First-principles data

1T-niobium ditelluride (P3̄m1), +2.25% [112̄0] uniaxial strain by r2SCAN+D3(BJ) -> calculated bandgap 0.00 eV [measured: unstrained NbTe2 (C2/m): band gap 0 eV (a metal, no gap)]
ordered W₀.₅Mo₀.₅Ru (Cmmm) by DFT-PBEsol (remark: without LO-TO splitting) -> highest Γ-point phonon frequency 214 cm⁻¹
CaRhO₆Br (P312) by DFT-r2SCAN (remark: doubtful) -> conduction-band effective mass 1.76 m0
Cd₆S₂Se₃Te (P3m1) by Stillinger-Weber (force field) (remark: without LO-TO splitting) -> highest Γ-point phonon frequency 356 cm⁻¹
full-Heusler Co₂FeAl, biaxially strained by -1% in the (001) plane by DFT (LDA) -> density of electronic states g(E) within roughly 0.2 eV on either side of the Fermi level 0.504 states/eV per atom, Fermi velocity averaged over the Fermi surface 3.766 10⁵ m/s, spin polarization P close to the Fermi level -12.05 %, maximum atom-resolved spin moment 2.538 Bohr magnetons, strain energy 2.011 meV/atom, half-trace of the in-plane stress tensor (compression negative) -3.023 GPa [measured: CoFe0.5Al0.5 (Pm-3m): ordered moment 2.68 μB (film, 10 nm, for Fe, 300 K, XMCD sum rules)]
Ba2TiSnO6 (Fm-3m), at 3 GPa by DFT-PBEsol -> mean atomic volume 13.0 Å3/atom
Zn₆S₂TeSe₃ (P1), +1.5% [001] uniaxial strain by DFT (LDA) -> calculated E_g (direct) 1.284 eV
In₂Al₃GaP₆ (P1) by PET-OMAD-S (machine-learned potential) -> mean atomic volume 21.9 Å3/atom
TaRu₃ (P6₃/mmc) by vdW-DF3-opt1 -> ΔH_f -0.18 eV/atom
1T-niobium disulfide by PBEsol+DMFT -> largest lasting magnetic moment of any d shell in the paramagnetic regime 0.140 Bohr magnetons, largest instantaneous d-shell magnetic moment 1.675 Bohr magnetons, quasi-particle mass in units of the bare band mass 1.111
BeCdSn₂As₄ (I4̄) by TASK -> calculated bandgap 0.87 eV
MgYAu4 (F-43m) by HSE12s -> density of electronic states g(E) within roughly 0.2 eV on either side of the Fermi level 0.500 states/eV per atom